{"compound": "Cd2SeS", "space_group": "P3m1", "system": "1 + 1 superlattice", "method": "DD-RSH-CAM", "calculated energy gap [eV]": 2.0}
{"compound": "Y4C2SeS", "space_group": "R3m", "system": "2 + 2 superlattice", "method": "r²SCAN", "cell volume per atom [Å3/atom]": 20}
{"compound": "CdBr2 (cadmium dibromide)", "system": "free-standing 2D crystal, two layers, turned 180°, Br over Cd", "method": "rev-vdW-DF2", "CBM depth below vacuum [eV]": 4.4}
{"compound": "TiRhCu", "space_group": "Cmcm", "method": "SevenNet-0 (machine-learned potential)", "remark": "doubtful: it relaxed to a cell whose proportions differ from the given one's by over 8%", "elastic-constant Debye temperature T_D [K]": 246.4}
{"compound": "VFe", "space_group": "Pm-3m", "method": "PBEsol", "E_form [eV atom⁻¹]": -0.2}
{"compound": "CoF2", "space_group": "P42/mnm", "method": "PBEsol", "cell volume per atom [Å3/atom]": 11, "experiment": "volume 11.68 Å³/atom (293 K, diffraction)"}
{"compound": "L12 TiPd3", "space_group": "Pm-3m", "method": "r²SCAN", "cell volume per atom [Å3/atom]": 15, "experiment": "volume 13.94 Å³/atom (diffraction)"}
{"compound": "Sc2IrNi", "space_group": "Fm-3m", "method": "HSE06", "E_form [eV atom⁻¹]": -0.9}
{"compound": "HfTiInAl", "space_group": "P4mm", "method": "r²SCAN", "E_form [eV atom⁻¹]": -0.3}
{"compound": "Zn2Cd2SSeTe2", "space_group": "P-4", "system": "2 + 2 superlattice", "method": "Stillinger-Weber (force field)", "VRH shear modulus G [GPa]": 29.03, "modulus of elasticity (Hill average) [GPa]": 75.37, "ν_VRH": 0.298, "polycrystalline longitudinal sound velocity [km s⁻¹]": 4.284, "transverse sound velocity v_t of the polycrystalline aggregate [km s⁻¹]": 2.297, "elastic-constant Debye temperature T_D [K]": 253.8}
{"compound": "CsRbAg2Cd2Se4", "space_group": "P-4m2", "system": "1 + 1 superlattice", "method": "r²SCAN", "calculated energy gap [eV]": 1.1}
{"compound": "Rh2AlIn", "space_group": "Fm-3m", "system": "1 + 1 superlattice", "method": "r²SCAN+rVV10", "E_form [eV atom⁻¹]": -0.7}
{"compound": "Cs2Pb2AsP", "space_group": "R3m", "system": "2 + 2 superlattice", "method": "PBEsol", "E_form [eV atom⁻¹]": -0.3}
{"compound": "NbVCr4", "space_group": "F-43m", "system": "1 + 1 superlattice", "method": "SevenNet-l3i5 (machine-learned potential)", "E_form [eV atom⁻¹]": 0.0}
{"compound": "MnCoRu4Sb2", "space_group": "P4/mmm", "system": "1 + 1 superlattice", "method": "r²SCAN", "net magnetization [Bohr magnetons per atom]": 0.7}
{"compound": "Pt2CoNi2Al3", "space_group": "R3m", "method": "MS0", "remark": "doubtful: it includes the strain energy of another functional's geometry", "E_form [eV atom⁻¹]": -0.7}